DFT results

When AgGaS2 (I-42d) is measured, a = 5.74 Å (chalcopyrite, X-ray diffraction). When chalcopyrite AgGaS2 (space group I-42d) is calculated with MS2, the unit-cell edge length a is 5.753 Å and the lattice parameter c is 10.404 Å. Experiment gives Mn2SiO4 (Pnma) a shear modulus of 54.6 GPa (ultrasonic resonance) and a Poisson's ratio of 0.315 (300 K, isotropic, derived from measured elastic moduli). We ran revPBE on orthorhombic Mn2SiO4 (space group Pnma) and found that its orientation-averaged shear modulus G is 34.7 GPa, its polycrystalline Young's modulus E is 93.8 GPa, its Poisson's ratio (polycrystalline average) is 0.352, its c11 is 135 GPa, its c12 is 77.9 GPa and its c13 is 66.4 GPa. In the lab, K2B4O7 (phase not stated) shows a formation enthalpy of -796.9 kcal/mol (polycrystal, 298 K, solution calorimetry). When triclinic K2B4O7 (space group P-1) is calculated with vdW-DF2, the E_form is -2.59 eV atom⁻¹. As measured, KAg2SbS3 (P-1) has a volume of 24.70 Å³/atom (293 K, diffraction). When triclinic KAg2SbS3 (space group P-1) is calculated with optB88-vdW, the volume per atom is 24.9 Å3/atom. In the lab, ZnSb2O6 (P42/mnm) shows a volume of 11.19 Å³/atom (diffraction). When ZnSb2O6 (space group P42/mnm) is calculated with revPBE, the volume per atom is 12.1 Å3/atom. In experiments on SnO (P4/nmm), the band gap is 0.7 eV. When romarchite (SnO) is calculated with PBE0, the calculated bandgap is 1.40 eV. In experiments on K3Cu3Th2S7 (Pbcn), the volume is 23.32 Å³/atom (273 K, diffraction). When orthorhombic K3Cu3Th2S7 (space group Cmcm) is calculated with r2SCAN+rVV10, the volume per atom is 23.1 Å3/atom. Experiment gives Hf2SnC (P63/mmc) a bulk modulus of 169 GPa (211 MAX phase, hexagonal, powder, 300 K, high-pressure energy-dispersive XRD in DAC). We ran BEEF-vdW on Hf2SnC MAX phase and found that its bulk modulus B0 is 139 GPa. In experiments on Bi12GeO20 (I23), the C44 is 25.5 GPa (cubic, single crystal). When sillenite-type Bi12GeO20 is calculated with vdW-DF-cx, the c33 is 131 GPa, the c44 is 28.0 GPa and the c66 is 28.0 GPa. When cubic Fe2MnSi (space group Fm-3m) is calculated with HSE06, the E_form is 0.01 eV atom⁻¹. When monoclinic ZnB12O14(OH)10 (space group P21/c) is calculated with HSEsol, the calculated min. direct gap is 7.83 eV. When monoclinic NaBa2Cu3S5 (space group C2/m) is calculated with r2SCAN+D4, the unit-cell edge length a is 16.446 Å, the lattice constant b is 5.493 Å, the lattice parameter c is 10.362 Å and the beta is 98.45 degrees.